Crystal; Symmetry; System; lab value; Theory; Remark; Average volume per atom [Å3/atom]
MnP-type platinum monogermanide; -; -1.2% isotropic strain within the (001) plane; unstrained PtGe (Pnma): volume 16.08 Å³/atom (diffraction); GGA-PBEsol; -; 16.0
cubic ordered Zn0.25Cd0.75Te; P-43m; uniaxial strain ∥ [110]: -3.6%; -; PBE+D3(BJ); -; 32.5
tetragonal Zr2Ni; I4/mcm; -; volume 18.32 Å³/atom (diffraction); SCAN; -; 18.1
tetragonal HfWO4; I-4m2; -; -; CHGNet 0.3.0 (machine-learned potential); doubtful: it relaxed to a cell whose proportions differ from the given one's by over 8%; 14.1
FePdNi6; P4/mmm; -; -; EAM (force field); -; 11.5
monoclinic IrNi7Si8; Cm; at 6 gigapascals; -; GGA-PBEsol; -; 11.9
GaP; R-3m; -; GaP (F-43m): volume 20.24 Å³/atom (diffraction); RPBE; -; 22.0
tetragonal Li2SrGa2; I4/mmm; +2% isotropic strain within the (001) plane; -; SCAN; -; 22.6